DFT results

1. iron trigallide (FeGa3) [P42/mnm, #136]: PET-OMat (a learned potential that was trained on PBE), at its own relaxed structure and not DFT's average volume per atom 16.1 Å^3/atom [measured: volume 16.12 Å³/atom (diffraction)]
2. gallium chloride (GaCl3) [C2/m, #12]: DFT-r2SCAN average volume per atom 31.0 Å^3/atom [measured: volume 29.31 Å³/atom (diffraction)]
3. monazite samarium(III) phosphate: DFT-r2SCAN average volume per atom 11.9 Å^3/atom [measured: volume 11.76 Å³/atom (diffraction)]
4. Ni3B [Pnma]: optB88-vdW average volume per atom 9.5 Å^3/atom [measured: volume 9.48 Å³/atom (293 K, diffraction)]
5. B2 IrY [Pm-3m, #221]: revTPSS average volume per atom 19.6 Å^3/atom [measured: volume 19.65 Å³/atom (diffraction)]
6. Au2Zr [I4/mmm, #139]: SCAN average volume per atom 18.4 Å^3/atom
7. cochromite (cobalt(II) chromite): DFT-HSE06 average volume per atom 10.3 Å^3/atom [measured: volume 10.34 Å³/atom (diffraction)]
8. marokite (Mn2CaO4): HSEsol average volume per atom 10.6 Å^3/atom [measured: volume 10.91 Å³/atom (300 K, diffraction)]
9. manganosite (manganous oxide): MS2 average volume per atom 10.7 Å^3/atom [measured: volume 10.96 Å³/atom (diffraction)]
10. alpha-anhydrous sodium tetraborate [P-1, #2]: r2SCAN+D3 average volume per atom 11.0 Å^3/atom [measured: volume 10.13 Å³/atom (diffraction)]
11. cadmium thiogallate (CdGa2S4): HSE06+D3 average volume per atom 21.8 Å^3/atom [measured: volume 22.37 Å³/atom (diffraction)]
12. rhombohedral elemental sulfur: optB88-vdW average volume per atom 23.4 Å^3/atom [measured: volume 23.56 Å³/atom (183 K, diffraction)]
13. lanthanum calcium oxoborate (Ca4LaO(BO3)3) [Cm, #8]: rev-vdW-DF2 average volume per atom 12.9 Å^3/atom [measured: volume 13.01 Å³/atom (diffraction)]
14. TiAg2Cs2S4 [P42/mcm, #132]: BEEF-vdW average volume per atom 29.9 Å^3/atom [measured: volume 27.35 Å³/atom (153 K, diffraction)]
15. B2 YRh [Pm-3m]: PET-OMATPES (a learned potential that was trained on r2SCAN), at its own relaxed structure and not DFT's average volume per atom 20.0 Å^3/atom [measured: volume 19.77 Å³/atom (diffraction)]
16. PbFeO4B [Pnma, #62]: revPBE average volume per atom 13.8 Å^3/atom [measured: volume 12.39 Å³/atom (293 K, diffraction)]
17. SnGa4S7 [Pc, #7]: MS2 average volume per atom 23.5 Å^3/atom [measured: volume 22.91 Å³/atom (293 K, diffraction)]
18. pyrophanite (manganese metatitanate) [R-3, #148]: PBE+U average volume per atom 11.3 Å^3/atom [measured: volume 10.89 Å³/atom (diffraction)]
19. K2Au2SnS4 [P-1]: HSEsol average volume per atom 27.0 Å^3/atom [measured: volume 26.85 Å³/atom (diffraction)]
20. cubic Mo4GaS8: r2SCAN0 average volume per atom 17.8 Å^3/atom [measured: volume 17.77 Å³/atom (diffraction)]
21. NaGe3P3 [Pmc21, #26]: optB88-vdW average volume per atom 22.9 Å^3/atom [measured: volume 22.51 Å³/atom (93 K, diffraction)]
22. cementite (Fe3C) [Pnma]: DFT-PBE average volume per atom 9.4 Å^3/atom [measured: volume 9.70 Å³/atom (340 K, diffraction)]
23. C15 Ir2Ho: LAK average volume per atom 18.1 Å^3/atom [measured: volume 17.60 Å³/atom (diffraction)]
24. B20 RuGe: r2SCANh average volume per atom 14.1 Å^3/atom